Simulation summary

At the MACE-MPA-0 (machine-learned potential) level, CuPt-ordered Ga₀.₅Al₀.₅As (-1.5% uniaxial strain along [0001]) (remark: without LO-TO splitting) shows a highest phonon wavenumber at q = 0 (without LO–TO splitting) of 333 1/cm.
According to PBEsol, monoclinic InGaAl₂N₄ [Cm] (+2.4% uniaxial strain along [010]) (remark: without LO-TO splitting) has a highest phonon wavenumber at q = 0 (without LO–TO splitting) of 709 1/cm.
According to Stillinger-Weber (force field), CdHgZnS3 [P3m1] (+2% biaxial strain in the (0001) plane, other dimensions held) (remark: without LO-TO splitting) has a highest phonon wavenumber at q = 0 (without LO–TO splitting) of 423 1/cm.
According to PET-OMat-S (machine-learned potential), orthorhombic TbIrSi₂ [Immm] (remark: without LO-TO splitting) has a highest phonon wavenumber at q = 0 (without LO–TO splitting) of 417 1/cm.
According to MACE-MPA-0 (machine-learned potential), tetragonal In₂AlAs₃ [I4̄m2] (-1% uniaxial strain along [110]) (remark: without LO-TO splitting) has a highest phonon wavenumber at q = 0 (without LO–TO splitting) of 321 1/cm.
At the Tersoff (force field) level, orthorhombic SiC [Amm2] (+3% biaxial strain in the (001) plane) (remark: doubtful: the result may have an error that comes from the set-up or the analysis; without LO-TO splitting) shows a highest phonon wavenumber at q = 0 (without LO–TO splitting) of 1560 1/cm. In experiments on unstrained SiC (3-layer polytype, F-43m), the highest zone-centre phonon is 795 cm⁻¹ (Raman).
According to r²SCAN, MoRu [P-6m2] (remark: without LO-TO splitting) has a highest phonon wavenumber at q = 0 (without LO–TO splitting) of 140 1/cm.
At the SevenNet-l3i5+D3(BJ) (machine-learned potential) level, orthorhombic BiSbO₄ [Cmmm] (at 4 GPa) (remark: without LO-TO splitting) shows a highest phonon wavenumber at q = 0 (without LO–TO splitting) of 709 1/cm. In experiments on BiSbO4 (C2/c) at ambient pressure, the highest zone-centre phonon is 783 cm⁻¹ (powder, Raman).
According to MACE-MPA-0 (machine-learned potential), tetragonal KLaGeO₄ [P4/nmm] (remark: without LO-TO splitting) has a highest phonon wavenumber at q = 0 (without LO–TO splitting) of 743 1/cm.
According to MACE-MPA-0 (machine-learned potential), tetragonal FeCoPd₂ [I4̄m2] (remark: without LO-TO splitting) has a highest phonon wavenumber at q = 0 (without LO–TO splitting) of 210 1/cm.
At the WC level, cubic perovskite CsSrF₃ (remark: without LO-TO splitting) shows a highest phonon wavenumber at q = 0 (without LO–TO splitting) of 369 1/cm.
According to LDA, InGaAlP3 [Imm2] (remark: without LO-TO splitting) has a highest phonon wavenumber at q = 0 (without LO–TO splitting) of 435 1/cm.